{"formula": "BN", "sg": "F-43m", "case": "at 4 GPa", "measured": "BN (hexagonal (h-BN), P63/mmc): smallest direct gap = 6.45 eV (film, doped, 300 K, photocurrent excitation spectroscopy)", "xc": "GW (G0W0@PBEsol)", "theoretical smallest direct gap [eV]": 11.13}
{"formula": "zinc silicon nitride", "sg": "No. 166", "case": "-1.6% biaxial strain in the (0001) plane", "xc": "PBEsol on HSE06 bands with spin–orbit coupling", "electron mobility at 300 K (mean over directions) [cm²/(V s)]": 131.5, "electron mobility at 300 K (in the strained plane, on average) [cm²/(V s)]": 121.6, "electron mobility at 300 K (normal to the strained plane) [cm²/(V s)]": 151.3, "hole mobility at 300 K (mean over directions) [cm²/(V s)]": 58.67, "hole mobility at 300 K (in the strained plane, on average) [cm²/(V s)]": 42.25, "hole mobility at 300 K (normal to the strained plane) [cm²/(V s)]": 91.52}
{"formula": "TaV", "sg": "No. 221", "xc": "optB88-vdW", "density of states within about 0.4 eV of the Fermi level [states/eV per atom]": 1.534}
{"formula": "CsCl-type AgLi", "xc": "DFT-PBEsol", "density of states within about 0.2 eV of the Fermi level [states/eV per atom]": 0.296, "mean Fermi velocity [10⁵ m/s]": 10.14, "Drude plasma energy (mean over directions) [eV]": 7.721, "resistivity times mean free path, ρλ (mean over directions) [10⁻¹⁶ Ω m²]": 9.318}
{"formula": "2H-stannic sulfide", "sg": "No. 164", "case": "-2% biaxial strain in the (0001) plane", "xc": "optB86b-vdW", "hole mass (harmonic mean over directions) [m_e]": 0.553, "energy relative to the unstrained cell [meV/atom]": 8.877, "mean in-plane stress, positive in tension [GPa]": -3.113}
{"formula": "ScAu2Al", "sg": "Fm-3m", "xc": "PET-OMAD-S (machine-learned potential)", "volume [Å³/atom]": 17.2}
{"formula": "hcp titanium", "measured": "Debye temperature = 430 K (approximate value)", "xc": "DFT-PBEsol", "elastic Debye temperature [K]": 401.8}
{"formula": "naquite (iron monosilicide)", "case": "at 16 GPa", "measured": "FeSi (P213) at ambient pressure: shear modulus = 116.5 GPa (ultrasonic interferometry with synchrotron X-rays), Young's modulus = 310 GPa, C11 = 316.7 GPa (single crystal, 300 K), C12 = 112.9 GPa (single crystal, 292.8 K, ultrasonic pulse-echo), C44 = 139.2 GPa (single crystal, 6.5 K, ultrasonic pulse-echo)", "xc": "PET-OMAD-S (machine-learned potential)", "shear modulus (Hill average) [GPa]": 157.7, "Young's modulus (Hill average) [GPa]": 402.0, "elastic constant C11 [GPa]": 498.3, "elastic constant C12 [GPa]": 196.1, "elastic constant C44 [GPa]": 162.3, "Poisson's ratio (Hill average)": 0.274}
{"formula": "delafossite silver indium oxide", "case": "+4.5% biaxial strain in the (0001) plane", "measured": "unstrained AgInO2 (3-layer polytype, R-3m): band gap = 2.05 eV (powder, diffuse reflectance)", "xc": "HSE06@PBE", "theoretical band gap [eV]": 1.46}
{"formula": "C2HfTa", "sg": "No. 187", "xc": "MS2", "density of states within about 0.2 eV of the Fermi level [states/eV per atom]": 0.274, "mean Fermi velocity [10⁵ m/s]": 6.267}
{"formula": "Al3Pt2", "sg": "No. 164", "case": "+1% uniaxial strain along [0001], other dimensions held", "xc": "DFT-PBEsol", "resistivity times mean free path, ρλ (along c) [10⁻¹⁶ Ω m²]": 27.46, "energy relative to the unstrained cell [meV/atom]": 1.503, "uniaxial stress, positive in tension [GPa]": 3.013}
{"formula": "AlBP2", "sg": "No. 160", "case": "-1% uniaxial strain along [11-20]", "xc": "PET-OMat-S (machine-learned potential)", "energy relative to the unstrained cell [meV/atom]": 0.873, "uniaxial stress, positive in tension [GPa]": -1.678}